Computed values

Calculations on alpha-Sn in Fd-3m with r2SCAN+D4 yield a bulk elastic modulus of 44 GPa. Experimentally, it has a bulk modulus of 43 GPa (diamond cubic (alpha)).
Calculations on O₁₈Se₅Sr₂V₃ in Pnma with PBE+D3 yield a volume per atom of 14 Å³ per atom. Measurements on it find a volume of 14.57 Å³/atom (293 K, diffraction).
With HSE, we obtain for rutile osmium dioxide an a of 4.501 Å and a c of 3.171 Å. Experimentally, it has a = 4.51, c = 3.19 Å (tetragonal).
Calculations on orpiment (As2S3) in P21/c with r2SCAN+rVV10 yield a formation energy of -0.2 eV atom⁻¹. Experiment gives it a formation enthalpy of -96.2 kJ/mol (orpiment, 298.15 K).
Calculations on hcp cobalt in P6₃/mmc with r2SCAN+rVV10 yield a crystal cohesive energy of 4.97 eV atom⁻¹. Experimentally, it has a cohesive energy of 424.7 kJ/mol (enthalpy of atomisation).
Calculations on chalcopyrite-type zinc silicon phosphide with PBE0 yield an a of 5.399 Å and a c of 10.456 Å. In experiments on ZnSiP2 (I-42d), a = 5.4, c = 10.441 Å (chalcopyrite, 298 K).
With HSE, we obtain for Ruddlesden–Popper O₇Sr₃Ti₂ a calculated energy gap of 3.5 eV. In the lab, it shows a band gap of 3.2 eV (layered perovskite).
With rev-vdW-DF2, we obtain for C15 HfV₂ in Fd-3m a net magnetic moment μ of 0.0 μB per atom.
With revPBE, we obtain for cesium silver bismuth bromide in Fm-3m (remark: the highest polar mode's) a long-wavelength transverse optical (TO) phonon frequency of 113 cm⁻¹.
With SCAN, we obtain for A15 V3Sn in Pm-3n a volume per atom of 15 Å³ per atom. As measured, it has a volume of 15.35 Å³/atom (diffraction).
With LAK, we obtain for chalcopyrite copper aluminum diselenide a formation energy of -0.8 eV atom⁻¹.
With r2SCAN+D4, we obtain for hcp lutetium a local spin moment on Lu of 0.32 Bohr magnetons.
With vdW-DF2, we obtain for yttrium manganite in P6₃cm a formation energy of -3.0 eV atom⁻¹.
With G0W0 and the Bethe-Salpeter equation, for the lowest exciton, which may be dark or indirect, we obtain for magnesium sulfide in F-43m (geometry optimized with r2SCAN) a calculated optical gap of 5.27 eV.
With rev-vdW-DF2, we obtain for rhenium(VII) oxide in P2₁2₁2₁ an a of 5.472 Å, a b-axis length of 12.553 Å and a c of 15.316 Å. In the lab, it shows a = 5.448, b = 12.508, c = 15.196 Å (diffraction, on the paper's own axes).
With r²SCAN, we obtain for PtZr in Cmcm an a of 3.443 Å, a b-axis length of 10.398 Å and a c of 4.276 Å.
With RPBE, we obtain for langasite-type STGS a volume per atom of 14 Å³ per atom. As measured, it has a volume of 13.15 Å³/atom (diffraction).
Calculations on β-K2SO4-type thallium selenate with HSEsol (remark: it relaxed far from the starting structure) yield an a of 8.026 Å, a b-axis length of 5.787 Å and a c of 11.332 Å. In experiments on it, a = 7.939, b = 6.084, c = 10.965 Å (diffraction, on the paper's own axes).
Calculations on NaCl-type holmium nitride (geometry optimized with r2SCAN) with PBE0 (remark: 4f levels left out) yield a calculated minimum direct band gap of 2.00 eV. Experiment gives HoN (Fm-3m) a smallest direct gap of 1.48 eV (film, optical spectroscopy).
With GGA-PBE, we obtain for strontium selenate in P2₁/c an a of 6.961 Å, a b-axis length of 7.474 Å and a c of 8.761 Å. In experiments on it, b = 7.34 Å (single crystal, single-crystal X-ray diffraction, on the paper's own axes).
With r2SCAN+D3, we obtain for ZnCo2O4 in Fd-3m a formation energy of -1.5 eV atom⁻¹.
With LDA, we obtain for Ho-211 (BaCuHo₂O₅) a static εr of 21. Measurements on it find a static permittivity of 15.3 (at 10.48 GHz).
Calculations on ferroelectric lithium tantalate with r²SCAN yield a formation energy of -2.9 eV atom⁻¹. Experiment gives it a formation enthalpy of -1416 kJ/mol, or -2.935 eV/atom (rhombohedral, powder, 298 K, oxide melt solution calorimetry with thermochemical cycle).
Calculations on Bi₂I₄O₁₃ in P2₁2₁2₁ (geometry optimized with r2SCAN) with r2SCAN with independent particles and HSE06's gap, where absorption reaches 1 per μm yield a calculated optical gap of 4.54 eV.
Calculations on β-pyrochlore CsO₆Os₂ with GGA-PBE yield a longitudinal sound speed cl of 5.74 km s⁻¹, a shear-wave speed of 3.35 km s⁻¹ and a Debye temperature TD of 449 K. In experiments on CsO6Os2 (Fd-3m), the Debye temperature is 232 K (β-pyrochlore).
With MS2, we obtain for monoclinic strontium aluminate a formation energy of -3.1 eV atom⁻¹. Experiment gives SrAl2O4 (P21) a formation enthalpy of -2338.9 kJ/mol (α, 298 K).
Calculations on rock-salt ScN in Fm-3m with rev-vdW-DF2 yield a formation energy of -2.1 eV atom⁻¹. In experiments on it, the formation enthalpy is -313.8 kJ/mol (cubic, 298 K).
Calculations on Pb5S2I6 in C2/m with HSE yield a formation energy of -0.7 eV atom⁻¹.
Calculations on monoclinic tungsten trioxide in P2₁/c (geometry optimized with r2SCAN) with diffusion Monte Carlo yield a crystal cohesive energy of 6.18 eV atom⁻¹. Experiment gives it a cohesive energy of 2439.8 kJ/mol (standard enthalpy of atomisation at 298 K).
With BLYP, we obtain for gadolinium orthoferrite (GdFeO₃) a formation energy of -2.5 eV atom⁻¹. In experiments on GdFeO3 (Pnma), the formation enthalpy is -1360 kJ/mol, or -2.82 eV/atom (298.15 K, solid-state electrochemical cells and DSC).
With vdW-DF3-opt2, we obtain for RbTiO(PO4) in Pna21 an elastic stiffness constant C33 of 164 GPa, an elastic stiffness constant C44 of 54.1 GPa and an elastic stiffness constant C66 of 44.8 GPa.
Calculations on barium orthotitanate in P2₁/c with r2SCANh yield an a of 6.139 Å, a b-axis length of 7.669 Å, a c of 11.856 Å and a crystallographic angle β of 117.44 °.